DFT results

Crystal; Space group; Case; Functional; Remark; Result; lab value
rhombohedral Na2ScInI6; R3, rhombohedral; -; LDA; -; volume 35.6 Å³ per atom; -
Zr3S4Se2; C2/m; -; rVV10; -; lowest optical phonon at the zone centre (negative if imaginary) 56.95 cm⁻¹; -
orthorhombic RhPt3; Pmmm, orthorhombic; -; GGA-PBEsol; -; elastic Debye temperature 306.2 K; -
orthorhombic BaAl2Se2Te2; Cccm, orthorhombic; -2% uniaxial strain along [100]; DD-r2SCANH+SOC; -; calculated band gap 3.40 eV; -
tetragonal HfZrGe2O8; I-4m2, tetragonal; +1.6% biaxial strain in the (100) plane; GGA-PBEsol; -; volume 11.9 Å³ per atom; -
tetragonal ZrInSi2; P4/mmm, tetragonal; on the lattice of ZrInAl2; r²SCAN; -; "density of states within about 0.2 eV of the Fermi level 0.486 states/eV per atom; Drude plasma energy (mean over directions) 7.275 eV; Drude plasma energy (in the basal plane) 7.505 eV; Drude plasma energy (along c) 6.793 eV; resistivity times mean free path, ρλ (mean over directions) 8.880 10⁻¹⁶ Ω m²; resistivity times mean free path, ρλ (in the basal plane) 8.401 10⁻¹⁶ Ω m²"; -
Mg2CdHgTe4; P3m1; +1% biaxial strain in the (0001) plane; DD-r2SCANH; -; calculated smallest direct gap 1.364 eV; -
Fr2Ga2P2O; C2/m; -; GGA-PBEsol; doubtful; static permittivity 12.7; -
monoclinic Rb2CsKAg4Se4; C2/m, monoclinic; -; PET-OMat-S (machine-learned potential); without LO-TO splitting; top optical phonon 165 cm⁻¹; -
cubic MgPdF6; Fm-3m, cubic; -; r²SCAN; -; volume 14.5 Å³ per atom; MgPdF6 (R-3): volume 12.06 Å³/atom (diffraction)
cubic Sc4C3; I-43d, cubic; -; HSE; -; energy of formation -0.65 eV per atom; -
Ba2InO3F; P4/nmm; -1% biaxial strain in the (001) plane; WC; -; "energy relative to the unstrained cell 1.711 meV/atom; mean in-plane stress, positive in tension -1.738 GPa"; -
C54 TiGe2; -; -; GGA-PBEsol; -; volume 15.5 Å³ per atom; volume 15.97 Å³/atom (diffraction)
Zn3MoN4; Pmn21; -3% biaxial strain in the (001) plane, other dimensions held; r²SCAN; -; "lowest optical phonon at the zone centre (negative if imaginary) 104.4 cm⁻¹; mean electronic relative permittivity 7.133; long-wavelength refractive index (mean over directions) 2.671"; -
tetragonal LaIrAs; I4_1md, tetragonal; +2% biaxial strain in the (100) plane, other dimensions held; HSE; -; "density of states within about 0.2 eV of the Fermi level 0.405 states/eV per atom; energy relative to the unstrained cell 14.58 meV/atom; mean in-plane stress, positive in tension 5.215 GPa"; -
rock salt SrO; -; -; RS-DDH; -; calculated band gap 5.55 eV; band gap 5.8 eV